Simulation summary

According to GFN1-xTB (tight binding), GeSi3 (space group P3m1) has an average volume per atom of 22.6 A^3/atom.
According to DFT (LDA), sodium bismuth sulfide (NaBiS2) (space group #166) has an average volume per atom of 23.0 A^3/atom.
At the DFT-PBEsol level, Pt2Si (space group I4/mmm) (+0.5% biaxial strain in the (001) plane) shows an average volume per atom of 15.4 A^3/atom. Experiment gives unstrained Pt2Si (I4/mmm) a volume of 15.49 Å³/atom (diffraction).
At the DFT-r2SCAN level, diyttrium carbide (Y2C) (space group #166) shows an average volume per atom of 23.2 A^3/atom. As measured, it has a volume of 22.71 Å³/atom (diffraction).
According to revPBE+D3(BJ), RbO3F (space group R3m) has an average volume per atom of 20.6 A^3/atom.
According to DFT-PBEsol, WNb2 (space group #164) has an average volume per atom of 16.8 A^3/atom.
At the DFT-r2SCAN level, C15 SrPt2 shows an average volume per atom of 19.9 A^3/atom.
According to DFT-PBEsol, ordered CdTe0.25S0.75 (space group #215) has an average volume per atom of 27.0 A^3/atom.